Calculated properties

calcium magnesium germanide (CaMgGe) (space group P-62m) by DFT-r2SCAN → volume 23.0 Å³/atom
bct elemental tin (space group I4/mmm) by AM05 → volume 26.1 Å³/atom; vs experiment: volume 29.51 Å³/atom (diffraction)
Zn2SiO4-V (space group Imma), -3% biaxial strain in the (001) plane by rigid-ion Morse (force field) → volume 9.3 Å³/atom; vs experiment: unstrained Zn2SiO4 (Imma): volume 9.90 Å³/atom (diffraction)
Cd2Zn3S3Se2 (space group R3m), +1.6% uniaxial strain along [0001] by Stillinger-Weber (force field) → volume 23.2 Å³/atom
cobalt platinum nickel silicide (CoPt2Ni3Si6) (space group P4mm), uniaxial [110] strain of -0.5% by MACE-MPA-0 (machine-learned potential) → volume 12.6 Å³/atom
Ni-Au-Sn compound NiAuSn8 (space group C222) by DFT-r2SCAN → volume 24.1 Å³/atom
WTiNb2O8 (space group Cm) by DFT-r2SCAN → volume 12.8 Å³/atom
Mn-Fe-Pt-Ni compound MnFe2Pt2Ni5 (space group P4/mmm) by DFT-r2SCAN → volume 12.3 Å³/atom
Ca2TeCl2 (space group P-3m1) by rev-vdW-DF2 → volume 27.7 Å³/atom
ordered Hf0.5Zr0.5N (space group C2/m) by PET-OMat-S (machine-learned potential) → volume 11.9 Å³/atom
barium cadmium oxide (Ba4CdO5) (space group I4/m) by DFT-PBEsol → volume 19.0 Å³/atom
Pb5HgS3Te3 (space group P3m1) by r²SCAN+rVV10 → volume 29.1 Å³/atom
Mg5PbSSe5 (space group R3) by DFT-HSE06 → volume 27.3 Å³/atom
Cu-Sn compound Cu6Sn (space group R-3m), +0.75% biaxial strain parallel to (10-10) by DFT-r2SCAN → volume 13.0 Å³/atom
ordered YAuSi0.25Ge0.75 (space group Cm), -2.4% biaxial strain parallel to (010) by DFT-PBEsol → volume 19.6 Å³/atom
Pt3SSe5 (space group P31m), uniaxial [11-20] strain of +0.5% by HSE06+D3(BJ) (remark: doubtful: it relaxed to a cell whose proportions differ from the given one's by over 8%) → volume 18.7 Å³/atom